Computed values

Formula & Symmetry & System & observed & Method & Remark & Result \\
\hline
In$_{2}$GaSe$_{3}$ (indium gallium selenide) & Immm & - & - & LAK & doubtful: it includes the strain energy of another functional's geometry & formation enthalpy -0.44 eV/atom \\
intermetallic YLi$_{3}$ & Fm$\bar{3}$m & - & - & rev-vdW-DF2 & - & frequency of the lowest Γ-point optical mode (negative values denote imaginary frequencies) 224.8 cm^-1 \\
BN & - & freestanding sheet & - & r2SCAN meta-GGA & without LO-TO splitting & top zone-centre optical mode 1363 cm^-1 \\
M'-YTaO$_{4}$ & P2/c & +1% axial strain in the [010] direction & YTaO4 (M' monoclinic, P2/c): density = 7.55 g/cm³ (lightly doped phosphor); YTaO4 (P2/c): a = 5.108 Å (powder XRD, on the paper's own axes) & DFT (PBE) & - & lattice parameter a 5.138 Å; cell parameter along the b axis 5.595 Å; unit-cell parameter c 5.324 Å; volumetric mass density 7.289 g cm⁻³; mean NN distance 1.990 Å; minimum first-shell coordination distance d$_{min}$ of O 1.887 Å \\
Li$_{2}$TaNbO$_{6}$ (lithium tantalum niobium oxide) & R3 & +2.4% axial strain in the [11$\bar{2}$0] direction & - & DFT (PBEsol) & - & mean ε$_{trans}$ -0.465 % \\
Zn$_{3}$MoN$_{4}$ (zinc molybdenum nitride) & P2$_{1}$ & - & - & r2SCAN meta-GGA & - & conduction-band effective mass 1.11 m0 \\
Hf$_{2}$GeSiO$_{8}$ & Cmmm & - & - & MACE-MPA-0 (machine-learned potential) & without LO-TO splitting & top zone-centre optical mode 802 cm^-1 \\
Sb$_{2}$SSeI$_{2}$ & - & freestanding sheet & - & PBE+D3 & - & hole effective mass m$_{h}$* harmonically averaged over directions 2.315 m0 \\
rock-salt InP & Fm-3m & - & InP (F-43m): volume = 25.03 Å³/atom (diffraction) & PET-OMAD-S (machine-learned potential) & - & mean atomic volume 20.4 Å3/atom \\
cubic BaTiO$_{3}$ & Pm$\bar{3}$m & under biaxial strain of -4.5% in the (110) plane & unstrained BaTiO3 (Pm-3m): band gap = 3.41 eV (thermal gap from high-temperature equilibrium conductivity (above 600 C), conductivity minimum vs PO2) & HSE06 hybrid DFT & - & calculated bandgap energy 2.94 eV \\
MgZnO$_{2}$ (magnesium zinc oxide) & P3m1 & (0001) biaxial strain, ε$_{∥}$ = +3%, ε$_{⊥}$ = 0 & - & rigid-ion Morse (force field) & - & elastic strain energy 19.39 meV per atom; average in-plane stress (tensile positive) 8.130 GPa \\
MnB$_{2}$ (manganese boride) & P6/mmm & [11$\bar{2}$0]–[0001] shear strain: +6.75% & unstrained MnB2 (P6/mmm): ordered moment = 2.6 μB (powder, for Mn, neutron diffraction) & WC & not the ground state & DOS within ~0.2 eV of E$_{F}$ 0.335 states/eV per atom; average band velocity magnitude at E$_{F}$ 4.593 10⁵ m/s; spin polarization near the Fermi level 0.84 %; largest local magnetic moment (spin contribution) 1.728 μB \\
PtPd$_{2}$NiSi$_{4}$ (platinum palladium nickel silicide) & Pm & - & - & DFT (PBEsol) & - & DOS within ~0.4 eV of E$_{F}$ 0.282 states/eV per atom \\
HgZn$_{5}$S$_{6}$ (mercury zinc sulfide) & P3m1 & - & - & revPBE & - & conduction-band effective mass 0.15 m0 \\
BaO & P4/nmm & - & - & r2SCAN+rVV10 & doubtful: two programs disagree under rev-vdW-DF2 & mean atomic volume 19.7 Å3/atom \\
Al$_{3}$PN$_{2}$ & Cmc2$_{1}$ & - & - & DFT (PBEsol) & - & mean atomic volume 13.0 Å3/atom \\
MgPbO2 & P4/nmm & -0.8% uniaxial strain along [001] & - & DFT (PBEsol) & - & frequency of the lowest Γ-point optical mode (negative values denote imaginary frequencies) -100.3 cm^-1; average high-frequency dielectric constant 4.472 \\
intermetallic MnFePtCo$_{5}$ & Pmmm & -2% axial strain in the [010] direction & - & DFT (PBEsol) & - & net spin moment 1.74 μB/atom \\
intermetallic NiCu$_{2}$Al & R3m & - & - & DFT (PBEsol) & - & DOS within ~0.2 eV of E$_{F}$ 0.444 states/eV per atom; average band velocity magnitude at E$_{F}$ 5.399 10⁵ m/s; isotropically averaged Drude plasma energy 5.736 eV; ħω_p,ab 5.737 eV; c-axis unscreened plasma energy 5.733 eV; direction-averaged ρλ 9.541 10⁻¹⁶ Ω m² \\
GaAlBP$_{3}$ & P6$_{3}$mc & - & - & PBE+D3(BJ) & - & formation enthalpy 0.09 eV/atom \\
intermetallic PdFe & Pm$\bar{3}$m & - & - & DFT-LDA & not the ground state & mean atomic volume 13.0 Å3/atom \\
intermetallic CoTiCu$_{2}$ & Pmmm & - & - & MACE-MPA-0 (machine-learned potential) & - & formation enthalpy 0.00 eV/atom \\
SnGe$_{9}$ (tin germanide) & R3m & - & - & SevenNet-0 (machine-learned potential) & - & mean atomic volume 25.0 Å3/atom \\
BiFeO3 & R3m & - & BiFeO3 (R3c): ordered moment = 3.75 μB (for Fe) & DFT (PBEsol) & - & DOS within ~0.2 eV of E$_{F}$ 0.564 states/eV per atom; spin polarization near the Fermi level -58.46 %; largest local magnetic moment (spin contribution) 2.708 μB \\